First-principles data

Compound, Space group, Case, Theory, Remark, Result, expt.
CdZn3O4, Amm2, -, r2SCAN, -, energy of formation -1.5 eV per atom, -
TlAsTe2, R3m, -, PBEsol, without LO-TO splitting, top optical phonon 175 cm⁻¹, -
SiAs, I4mm, constrained to the GeAs lattice, LDA, -, calculated band gap 0.0 eV, "unstrained SiAs (C2/m): band gap = 1.45 eV (powder, diffuse reflectance)"
AgPd, P4/nmm, 2 + 2 superlattice, r2SCAN, -, "resistivity times mean free path, ρλ (along c) 12.32 10⁻¹⁶ Ω m²", -
barium magnesium telluride BaMg3Te4, P6_3/mmc, -, PBEsol, -, bulk modulus 44 GPa, -
ordered SrZn0.75Hg0.25As, P1, -, HSE06, -, mean electron mass 0.36 electron masses, -
vanadium aluminum carbide V2AlC, R-3m, -, PET-OMat-S (machine-learned potential), -, shear modulus (Hill average) 76.78 GPa; Young's modulus (Hill average) 197.2 GPa; elastic constant C11 296.7 GPa; elastic constant C12 77.91 GPa; elastic constant C13 78.45 GPa; elastic constant C33 308.8 GPa, "V2AlC (P63/mmc): shear modulus = 116 GPa (polycrystal, ultrasonic speeds of sound), Young's modulus = 277 GPa (polycrystal, ultrasonic speeds of sound)"
ordered Zn2Sn0.25Ge0.75O4, Cm, -, MACE-MPA-0 (machine-learned potential), -, volume 11 Å³ per atom, -